## CrVAs₂ in P-3m1
DFT-PBEsol results
density: 6.810 g/cm³
mean distance to the nearest neighbour: 2.479 Å
lattice constant a: 3.495 Å
lattice constant c: 5.827 Å
mean distance from the Cr site to its 6 nearest neighbours: 2.469 Å

## PtCo in C2/m
DFT (LDA) results
magnetic moment: 1.14 μB per atom
experiment: PtCo (CuAu type, P4/mmm): saturation moment per atom = 1 μB (0 K, ordered state)

## hexagonal diamond silicon
optB86b-vdW results
volume: 20.3 Å³ per atom
experiment: Si (Fd-3m): volume = 20.02 Å³/atom (298 K, diffraction)

## 2H-tin disulfide in P-3m1
MACE-MPA-0+D3(BJ) (machine-learned potential) results
remark: without LO-TO splitting
highest zone-center phonon: 320 cm⁻¹
experiment: highest zone-centre phonon = 339 cm⁻¹ (single crystal, room-temperature far-infrared reflectivity)

## Sr₃GaNbO₇ in I4mm, -1% (001) biaxial strain
MACE-MPA-0 (machine-learned potential) results
volume: 14.2 Å³ per atom

## YSiGeNbS₈ in I-4m2, -2% (001) biaxial strain
DFT (LDA) results
energy relative to the unstrained cell: 8.734 meV/atom
mean in-plane stress, positive in tension: -3.369 GPa

## Pb₃ZrTi₂O₉ in P4mm
DFT (LDA) results
hole mass (harmonic mean over directions): 0.561 m_e

## antimony triselenide (Sb₂Se₃), 2D sheet
PBE+D3(BJ) results
ionization energy: 5.19 eV

## Pb₂ZrSnO₆ in P4mm
DFT-PBEsol results
density: 8.493 g/cm³
mean distance to the nearest neighbour: 2.141 Å
lattice constant a: 4.121 Å
lattice constant c: 8.294 Å
mean distance from the Zr site to its 6 nearest neighbours: 2.084 Å

## Rb₂InGaSe₄ in I-42m
PET-OMat-S (machine-learned potential) results
volume: 31.2 Å³ per atom

## MgZnBi₄O₁₂ in Pm, -0.8% (001) biaxial strain
DFT-PBEsol results
energy relative to the unstrained cell: 1.097 meV/atom
mean in-plane stress, positive in tension: -1.672 GPa

## copper(II) selenide (CuSe) in Pmmn, same cell size and shape as CuTe
r2SCAN+D3(BJ) results
density of states within about 0.2 eV of the Fermi level: 0.633 states/eV per atom
mean Fermi velocity: 4.275 10⁵ m/s

## Mg₄SSeTe₂ in I4/mmm
PET-OMAD-S (machine-learned potential) results
shear modulus (Hill average): 33.25 GPa
Young's modulus (Hill average): 82.94 GPa
highest zone-centre vibration of the computed cell: 305.9 cm⁻¹
energy relative to the P4/mmm order: -35.97 meV/atom
Poisson's ratio (Hill average): 0.247
longitudinal speed of sound in a polycrystal: 4.804 km/s

## HfTiGe₂Si₂ in F222, +2.4% (001) biaxial strain
DFT-PBE results
lattice constant a: 5.165 Å
lattice constant b: 8.834 Å
lattice constant c: 8.819 Å
density: 7.061 g/cm³
mean distance to the nearest neighbour: 2.652 Å
shortest distance from Hf to its first shell of neighbours: 2.672 Å

## LuTiSi in P4/nmm
DFT-PBEsol results
calculated band gap: 0.00 eV

## La2CH2 in I-4m2
PET-OMAD-S (machine-learned potential) results
volume: 25.0 Å³ per atom